{"formula": "WCSi", "sg": "I4mm, #107", "xc": "PBEsol", "cell volume per atom [Å³/atom]": 12}
{"formula": "HfSiC2", "sg": "P3m1, #156", "case": "+1% [1-100] uniaxial strain", "xc": "PBE", "electron effective mass [m_e]": 0.35}
{"formula": "SrMg2As2", "sg": "P-3m1, #164", "xc": "PBEsol", "cell volume per atom [Å³/atom]": 25}
{"formula": "CdZnO2", "sg": "P-4m2", "xc": "PBE", "remark": "doubtful: the gap is so narrow that the bands may be crossed or inverted", "calculated lowest direct bandgap [eV]": 0.041}
{"formula": "ordered Sc0.5Al0.5N", "sg": "R3m, #160", "xc": "LDA", "calculated VBM–CBM gap [eV]": 2.9}
{"formula": "Ti2CGa MAX phase", "sg": "P6_3/mmc, #194", "xc": "PBEsol", "ρ_ph(300 K) in the ab plane [μΩ·cm]": 9.998, "e-ph resistivity at 300 K (I ∥ c) [μΩ·cm]": 46.33, "λ_ep": 0.175, "conduction-electron mean free path at 300 K [nm]": 12.56}
{"formula": "zinc silicon nitride (ZnSiN2)", "sg": "P3m1, #156", "xc": "GW (G0W0@PBE)", "calculated VBM–CBM gap [eV]": 2.0}
{"formula": "rock-salt magnesium selenide", "xc": "revPBE", "Poisson's ratio (Voigt–Reuss–Hill average)": 0.221, "speed of sound (longitudinal, polycrystalline) [km/s]": 5.228, "transverse sound velocity v_t of the polycrystalline aggregate [km/s]": 3.127, "elastic Debye temperature θ_D [K]": 371.3}
{"formula": "cubic gallium monoarsenide", "xc": "PBE+D4", "cell volume per atom [Å³/atom]": 23, "measured": "volume 22.59 Å³/atom (diffraction)"}
{"formula": "RhPtRuAl3", "sg": "P4mm", "xc": "PET-OMat-S (machine-learned potential)", "remark": "without LO-TO splitting", "highest Γ-point phonon frequency [cm-1]": 382}
{"formula": "NaN3", "sg": "R-3m", "case": "started as R-3m", "xc": "rSCAN", "calculated VBM–CBM gap [eV]": 4.4}
{"formula": "indium monoiodide (InI)", "sg": "Cmcm, #63", "xc": "LDA", "cell volume per atom [Å³/atom]": 33, "measured": "volume 37.20 Å³/atom (diffraction)"}